Calculated properties

At the DFT-PBEsol level, ZrTiVSi₃ (space group #38) (under +2.25% shear between [001] and [010]) shows a theoretical E_gap of 0.0 eV. According to RPBE, CoCuIn (space group P3m1) has a theoretical E_gap of 0.0 eV. At the DFT-PBEsol level, KLaZr₂O₆ (space group #38) (fixed KLaTi₂O₆ cell) shows a theoretical E_gap of 3.2 eV. At the GW (G₀W₀@LDA) level, GaAlAs₂ (space group #156) shows a theoretical E_gap of 1.3 eV. According to PW91, CaMn₄O₈ (space group #166) (+1% biaxial strain parallel to (0001)) has a theoretical E_gap of 0.0 eV. At the rev-vdW-DF2 level, TaMoSe₄ (space group #164) shows a theoretical E_gap of 0.0 eV. According to DFT-PBEsol, Cs₆O₂BrI (space group #123) has a theoretical E_gap of 0.3 eV. According to PBE+D4, BiInO₂S (space group #107) has a theoretical E_gap of 0.2 eV. At the rev-vdW-DF2 level, GeScSbSe₄ (space group #119) shows a theoretical E_gap of 0.0 eV. According to DFT (LDA), In2SeS (space group P-3m1) has a theoretical E_gap of 0.3 eV. According to hybrid DFT (HSE06), In₂AsSb (space group #99) (starting from the P4mm structure) has a theoretical E_gap of 0.0 eV. Experimentally, InAs0.50Sb0.50 (alloy, zinc blende, F-43m) has a band gap of 0.11 eV (film, 5 K, magneto-infrared transmission). According to DFT (r2SCAN), Cd₂Hg₄S₃Te₃ (space group #156) has a theoretical E_gap of 0.0 eV. At the DFT (LDA) level, rock-salt PbS (space group Fm-3m) (at 2 GPa) shows a theoretical E_gap of 0.0 eV. Experiment gives PbS (Fm-3m) at ambient pressure a band gap of 0.41 eV (powder, diffuse reflectance). According to HSE06@PBE, 2H-SiC (space group P63mc) has a theoretical E_gap of 3.2 eV. In the lab, it shows a band gap of 3.3 eV (2H). According to DFT (r2SCAN), Ni₄GeSi (space group #187) (pressurized to 3 GPa) has a theoretical E_gap of 0.0 eV. At the DFT-PBE level, WMo₃O₁₂ (space group #6) (under +1.5% shear between [100] and [001]) shows a theoretical E_gap of 1.3 eV. According to PBEsol+D3(BJ), Li2MgIn (space group Fm-3m) has a theoretical E_gap of 0.0 eV. At the PBE0@PBE level, Pb₂TeO₅ (space group #12) shows a theoretical E_gap of 3.4 eV. At the hybrid DFT (HSE06) level, BAl₃N₄ (space group #215) shows a theoretical E_gap of 4.7 eV. At the HSE06@PBE level, a sheet of LaOBiS₂ (-1.6% in-plane biaxial strain) shows a theoretical E_gap of 1.3 eV. According to r²SCAN+rVV10, GaBN₂ (space group #25) (pressurized to 4.5 GPa) has a theoretical E_gap of 2.8 eV. At the DFT-PBE level, SrHfRu₂Ge₂ (space group #31) (ε_[010] = +2%, uniaxial) shows a theoretical E_gap of 0.0 eV. At the GW (G₀W₀@LDA) level, InAlSb₂ (space group #115) shows a theoretical E_gap of 1.0 eV. At the PBEsol0 level, Pb₃WO₅BrCl (space group #63) shows a theoretical E_gap of 4.1 eV.